Calculated properties

RuB2 (Pmmn), (100)-plane biaxial strain: -1% / DFT-HSE06 / cell volume per atom: 8.7 Å3/atom [measured: unstrained RuB2 (Pmmn): volume 8.97 Å³/atom (diffraction)]
GaAg2Sr (R-3m), uniaxially strained by -0.8% along [1-100] / DFT-PBEsol / cell volume per atom: 23.6 Å3/atom
Ag2CaBaAsP (C2/m) / DFT-r2SCAN / cell volume per atom: 24.1 Å3/atom
C54 TiGe2 (Fddd), (100)-plane biaxial strain: -2% / DFT-PBEsol / cell volume per atom: 15.0 Å3/atom [measured: unstrained TiGe2 (Fddd): volume 15.97 Å³/atom (diffraction)]
ZnF2 (R-3m) / rev-vdW-DF2 / cell volume per atom: 12.0 Å3/atom [measured: ZnF2 (P42/mnm): volume 11.56 Å³/atom (293 K, diffraction)]
Y3Sc2InN6 (P3m1) / DFT-r2SCAN / cell volume per atom: 13.2 Å3/atom
Sr2KAsO (P4/mmm) / HSE12s / cell volume per atom: 25.0 Å3/atom
RbCsTeF6 (P3), (0001)-plane biaxial strain: -1% / DFT-PBEsol / cell volume per atom: 18.6 Å3/atom
2H-ScCuO2 (P63/mmc), -1% uniaxial strain along [1-100] / DFT-r2SCAN / cell volume per atom: 12.6 Å3/atom [measured: unstrained ScCuO2 (P63/mmc): volume 12.78 Å³/atom (11 K, diffraction)]
Ag2Cs3I (P4/mmm) / DFT-PBEsol / cell volume per atom: 42.5 Å3/atom
In2B5Sb7 (R3m) / MACE-MPA-0 (machine-learned potential) / cell volume per atom: 22.5 Å3/atom
Ta2NbRu6Pt3 (C2/m), at 2 GPa / DFT-HSE06 / cell volume per atom: 14.5 Å3/atom
HfSiC2 (P63mc) / DFT (LDA) / cell volume per atom: 12.7 Å3/atom
CuTe (P42/mnm) / MS-B86bl / cell volume per atom: 24.9 Å3/atom [measured: CuTe (Pmmn): volume 22.45 Å³/atom (diffraction)]
PtNiNb (C2/c), (001)-plane biaxial strain: +4.5% / DFT-PBEsol / cell volume per atom: 15.0 Å3/atom
Zr4Si4SeS3 (I4mm) / DFT (LDA) / cell volume per atom: 16.6 Å3/atom
InAl2NSb2 (Imm2) / DFT-r2SCAN / cell volume per atom: 23.4 Å3/atom
Cu4FeS4 (I-42m), uniaxially strained by +3% along [001] / DFT-r2SCAN / cell volume per atom: 16.8 Å3/atom
Co4N (Pm-3m) / AM05 / cell volume per atom: 9.8 Å3/atom
BiKO2 (C2/c), (010)-plane biaxial strain: +1% / PET-MAD-S 1.6+D3(BJ) (machine-learned potential) / cell volume per atom: 18.7 Å3/atom [measured: unstrained BiKO2 (C2/c): volume 18.92 Å³/atom (diffraction)]
Mg2VN3 (C2/c) / DFT-r2SCAN / cell volume per atom: 11.1 Å3/atom
Co4Zr3Ge4 (Immm) / DFT-PBEsol / cell volume per atom: 14.5 Å3/atom
Ni2Si (Pmmn) / DFT-PBEsol / cell volume per atom: 10.7 Å3/atom [measured: Ni2Si (P63/mmc): volume 10.51 Å³/atom (diffraction)]
InAgAu4 (C2/m), uniaxially strained by -1.6% along [001] / DFT-r2SCAN / cell volume per atom: 18.0 Å3/atom
ordered CdS0.4Se0.6 (Imm2) / PET-MAD-S 1.6 (machine-learned potential) / cell volume per atom: 27.4 Å3/atom
ordered In0.75Ga0.25N (P-43m) / GFN1-xTB (tight binding) / cell volume per atom: 16.1 Å3/atom
Ga3InAs3P (Pm) / DFT-PBEsol / cell volume per atom: 23.3 Å3/atom
MgHgSn2P4 (I-4), +0.8% uniaxial strain along [001] / DFT-r2SCAN / cell volume per atom: 25.3 Å3/atom
Cd5SSe4 (I-4m2) / PET-MAD-S 1.6 (machine-learned potential) / cell volume per atom: 28.1 Å3/atom
CaNa2GeCl6 (R3), pressure: 0.5 GPa / DFT-r2SCAN / cell volume per atom: 25.3 Å3/atom
Ti5Ru (Cmmm), +2% uniaxial strain along [100] / DFT-r2SCAN / cell volume per atom: 16.4 Å3/atom
Rh2LaSi2C (I4/mmm) / MACE-MPA-0 (machine-learned potential) / cell volume per atom: 16.4 Å3/atom